Compound	Symmetry	Theory	Remark	Result	measured
rock-salt sodium hydride	-	r2SCANh	-	E_form -0.29 eV atom⁻¹	formation enthalpy -56.3 kJ/mol, or -0.292 eV per atom (at 298 K, from a table of selected values)
HfPtSn	F-43m	B3LYP	-	calculated bandgap 1.67 eV	-
orthorhombic perovskite neodymium scandate	-	PBE0	of the electrons alone, at long wavelengths	refractive index (RI) 2.05; Δn 0.0480	NdScO3 (Pnma): refractive index 2.15 (film, ellipsometry at 400 nm)
pyrite-type MnTe2	Pa-3	r2SCAN0	-	spin moment of manganese 4.62 μB	ordered moment 4.28 μB (for Mn, 4 K, neutron diffraction)
BaMn₂P₂	I4/mmm	r2SCAN meta-GGA	-	E_form -1.05 eV atom⁻¹	-
corundum-type vanadium(III) oxide	-	B3LYP	-	calculated bandgap 2.26 eV	V2O3 (C2/c): band gap 0.6 eV (at an unstated temperature)
sodium manganese trifluoride	Pnma	rev-vdW-DF2	-	G (polycrystalline average) 26.2 GPa; polycrystalline Young's modulus E 69.0 GPa; effective isotropic Poisson ratio 0.318; single-crystal elastic constant C11 116 GPa; single-crystal elastic constant C12 42.9 GPa; single-crystal elastic constant C13 52.5 GPa	-
Cu2ZnSnS4	I-4	DFT (PBE)	-	a 5.471 Å; c 10.938 Å	a = 5.427 Å (tetragonal)
Na₂In₂GeS₆	Cc	optB88-vdW	-	atomic volume 25.5 A^3/atom	volume 25.07 Å³/atom (293 K, diffraction)
strontium hexaboride	Pm3̄m	PBE0	-	calculated lowest direct bandgap 1.08 eV	band gap 1.0 eV (cubic hexaboride (CaB6 type), 20 K, ARPES)
Sc₅Sn₃	P6₃/mcm	r2SCAN meta-GGA	-	cohesion energy 4.49 eV atom⁻¹	-
chalcopyrite ZGP	-	vdW-DF2	-	incompressibility 60 GPa	bulk modulus 79 GPa (energy-dispersive x-ray diffraction in a diamond anvil cell)